Calculations on Na4Br3F (Pm-3m) with DFT-r2SCAN yield an electron effective mass m* of 0.38 m0. Calculations on trigonal Al3GaN4 (No. 156) with DFT-PBEsol yield a heat of formation of -1.3 eV per atom. With DFT-PBEsol, we obtain for a neutral lithium monovacancy (site 2 of 2) in rhombohedral Li2TaNbO6 (No. 146) (supercell of 40 atoms) an average outward displacement of the defect's nearest neighbors of 0.104 Å and a maximum host-atom displacement Δr_max of 0.128 Å. With SevenNet-0 (machine-learned potential), we obtain for neutral antisite hafnium on the titanium sublattice in orthorhombic Pb2HfTiO6 (No. 25) (relative to the pure elements, supercell of 40 atoms) an E_form of -1.2 eV. Calculations on the (11-20) surface of Pb2SSe (P3m1) (8.4 Å film) with DFT (LDA) yield an ionization potential (IP) of 4.7 eV. Calculations on monoclinic sodium niobium oxide (No. 15) with MACE-MPA-0+D3(BJ) (machine-learned potential) yield a heat of formation of -2.5 eV per atom. Measurements on NaNbO3 (Pbcm) find a formation enthalpy of -1315.9 kJ/mol (298 K). With BLYP, we obtain for the (11-20) surface of TaVC2 (R-3m) (6.2 Å film) an electronic density of states near the Fermi level (within about 0.2 eV) of 0.584 states/eV per atom. Calculations on the (101) surface of InTe (I4/mcm) (5.4 Å film) with SevenNet-l3i5 (machine-learned potential) yield a surface formation energy of 0.1 J/m^2. With PBE+D3(BJ), we obtain for bismuth-site tin in tetragonal Bi2Pd (-1.2% (001) epitaxial strain, dopant fraction 1/18) a unit-cell edge length a of 3.334 Å, a unit-cell edge length c of 12.79 Å, an avg. dopant–NN distance (13 neighbors) of 3.319 Å and a change in average atomic volume of -0.573 %. Calculations on tetragonal tin(IV) selenide (No. 122) with DFT-r2SCAN yield a computed bandgap of 1.7 eV. Experiment gives SnSe2 (1T layered hexagonal (trigonal), P-3m1) a band gap of 1.0 eV (optical absorption). With DFT-PBE, we obtain for LaYS3 (P3m1) a unit-cell edge length a of 4.522 Å and a unit-cell edge length c of 7.107 Å. With DFT-PBEsol, we obtain for SiGe (I-4m2) a heat of formation of 0.0 eV per atom.